Calculated properties

AlOCl (Pmmn) was studied in rVV10, where its calculated energy band gap equals 5.34 eV.

Within DFT (r2SCAN), FeB-type YNi is found to have an a-axis length of 7.210 angstrom, a lattice parameter b of 4.079 angstrom and a unit-cell parameter c of 5.476 angstrom. In experiments on it, a = 7.12 Å (single crystal, single-crystal rotation and Weissenberg X-ray photographs, on the paper's own axes).

Within rVV10, AgBiP2Se6 (R-3) is found to have an a-axis length of 6.786 angstrom and a unit-cell parameter c of 39.698 angstrom. When it is measured, a = 6.652, c = 39.615 Å (single crystal, 298 K, single-crystal X-ray diffraction).

Within revPBE+D3, Mg2Pb (Fm-3m) is found to have a compressional wave velocity v_p of 3.78 km/s, a transverse sound velocity of 2.24 km/s and a T_Debye of 249 K. In the lab, it shows a Debye temperature of 244 K (300 K).